First-principles data

When CuInSrZn₂ (Imm2) (lattice fixed to that of SrAgZn₂In) is calculated with LDA, the DOS within ~0.2 eV of E_F is 0.575 states/eV per atom.

When MgO₄S (I4̄) (uniaxial strain ∥ [001]: +1%) is calculated with B1WC, the atomic volume is 17.7 Å³ per atom. Experimentally, unstrained MgO4S (Pnma) has a volume of 11.35 Å³/atom (diffraction).

We ran GAM on Pt3Au6ZnHg2 (Cmm2) (-2% biaxial strain in the (100) plane) (remark: doubtful) and found that its strain energy is 4.766 meV per atom.

We ran r2SCAN on Ga2Al3As2Sb3 (R3m) (at 1.5 GPa) and found that its lowest q = 0 optical phonon frequency ν_opt (minus sign if imaginary) is 37.06 cm⁻¹.

When Fe2P-type GePd₂ ((0001) in-plane biaxial strain of -2%) is calculated with PET-OMat-S (machine-learned potential), the strain energy is 1.948 meV per atom and the average of the two in-plane principal stresses (tension taken as positive) is -1.127 GPa.

We ran HSE06 on Fr2PdH6 (Fm-3m) (at 3 GPa) and found that its theoretical direct band gap is 4.176 eV.

We ran HSE06 on TiCr2SiC4 (P3m1) (remark: doubtful; without LO-TO splitting) and found that its top zone-centre optical mode is 788 cm⁻¹.

We ran AM05+SOC on BCMo₂ (Amm2) and found that its DOS within ~0.2 eV of E_F is 0.492 states/eV per atom.

When AlAsGa₃Sb₃ (Pmm2) is calculated with mBEEF, the atomic volume is 27.5 Å³ per atom.

When AgPd₂Y (P4/mmm) is calculated with PBEsol, the c13 is 85.94 GPa, the c33 is 210.2 GPa, the c44 is 50.54 GPa, the direction-averaged Drude plasma frequency is 4.385 eV, the bare in-plane plasma frequency ω_p,ab is 4.530 eV and the Drude ħω_p (c-axis component) is 4.081 eV.

We ran r2SCAN on AuSbSe₂ (R3̄m) (lattice fixed to that of InSbSe₂) and found that its average nearest-neighbor distance is 3.005 Å and its average Au-site bond length (6 nearest neighbors) is 3.001 Å.

When Hg₂LiS₂Se₂Tl (C2) is calculated with PET-MAD-S 1.6 (machine-learned potential), the Hill-averaged shear modulus G_H is 14.39 GPa, the Young's modulus E in the Hill approximation is 38.55 GPa, the maximum zone-centre phonon frequency ω_max of the modelled cell is 371.9 cm⁻¹, the mixing energy relative to LiHg₂TlS₄ and LiHg₂TlSe₄ in the I4̄2m structure is 1.334 meV per atom, the Poisson's ratio (Voigt–Reuss–Hill average) is 0.340 and the longitudinal acoustic velocity (polycrystalline average) is 3.022 km/s.

We ran r2SCAN on AgAlC₂V₄ (P6̄m2) and found that its formation enthalpy is -0.46 eV per atom.

When LaPd₂Zr (P4/mmm) is calculated with PBEsol, the atomic volume is 20.8 Å³ per atom.

When CdCl₆KSb (P312) ((0001) in-plane biaxial strain of -1%) is calculated with PBEsol, the atomic volume is 30.4 Å³ per atom.

When AlGaTe₃ (Cmc2₁) is calculated with rVV10, the electron effective mass is 0.24 m_e.